Simulation summary

Formula	Space group	Case	Method	Remark	Volume [Å³ per atom]	experimental value
TiSe<sub>2</sub>	P6<sub>3</sub>mc	-2% biaxial strain in the (0001) plane	r2SCAN+D3(BJ)	-	21.5	unstrained TiSe2 (P-3m1): volume 21.60 Å³/atom (diffraction)
ErTiSi	P4/nmm	-	r2SCAN	doubtful: the run may have ended in a false, metastable or unconverged electronic or spin state	20.6	-
Ba<sub>2</sub>LaTaO<sub>6</sub>	R-3	-0.75% uniaxial strain along [1-100]	r2SCAN	-	16.2	-
Sc<sub>3</sub>C<sub>2</sub>Ge	P6<sub>3</sub>/mmc	-	MACE-MPA-0 (machine-learned potential)	-	15.4	-
Mn<sub>3</sub>Ge	P6<sub>3</sub>/mmc	+0.8% uniaxial strain along [1-100]	PBEsol	-	11.5	-
C<sub>9</sub>Si<sub>7</sub>	P3m1	-	GFN1-xTB (tight binding)	-	11.0	-
CuAlSiTe<sub>4</sub>	I-4	-	PBEsol	-	28.6	-
Rb<sub>3</sub>TaTe<sub>4</sub>	I-43m	+3.6% biaxial strain in the (001) plane	PBEsol	-	43.9	-
RuCo7	P-6m2	-	PBEsol	-	10.7	-
Hf<sub>4</sub>C<sub>3</sub>N	Cmmm	-	r2SCAN	-	12.2	-
Zr<sub>3</sub>NbMg<sub>2</sub>C<sub>2</sub>	P-3m1	P3m1 order with 0% unlike pairs	PBEsol	-	18.0	-
CoNiGe<sub>2</sub>Si<sub>2</sub>	R3m	+3% biaxial strain in the (0001) plane	PBEsol	-	14.2	-
Sr<sub>2</sub>La<sub>2</sub>ZnW<sub>2</sub>O<sub>12</sub>	R-3m	-	PET-OMat-S (machine-learned potential)	-	13.3	-
NiO	R-3m	+0.75% uniaxial strain along [1-100]	r2SCAN	-	9.0	unstrained NiO (Fm-3m): volume 9.12 Å³/atom (diffraction)
HfTaV<sub>2</sub>O<sub>8</sub>	C2/m	-	PET-OMat-S (machine-learned potential)	-	11.5	-
Ru<sub>8</sub>Si	I4/mmm	-1.2% uniaxial strain along [110]	r2SCAN	-	13.4	-
MgS	P3m1	-	PBEsol	-	22.5	MgS (Fm-3m): volume 17.61 Å³/atom (diffraction)
LaRu<sub>2</sub>CP	Cmcm	-	PBEsol	-	15.2	-
La2CoAg	R-3m	-	PBEsol	-	25.6	-
K<sub>2</sub>BaIrO<sub>4</sub>	I-4m2	-	PBEsol	-	17.2	-
ordered Ge<sub>2.5</sub>Si<sub>2.5</sub>C	Cm	-	r2SCAN	-	17.6	-
ordered GaTe<sub>0.5</sub>S<sub>0.5</sub>	P4/mmm	-	WC	-	21.8	-
ordered In<sub>0.875</sub>Ga<sub>0.125</sub>P<sub>0.625</sub>Sb<sub>0.375</sub>	R3m	-	PBEsol	-	27.9	-
C<sub>3</sub>BrN	P2<sub>1</sub>/m	at 3 GPa	rev-vdW-DF2	-	15.4	-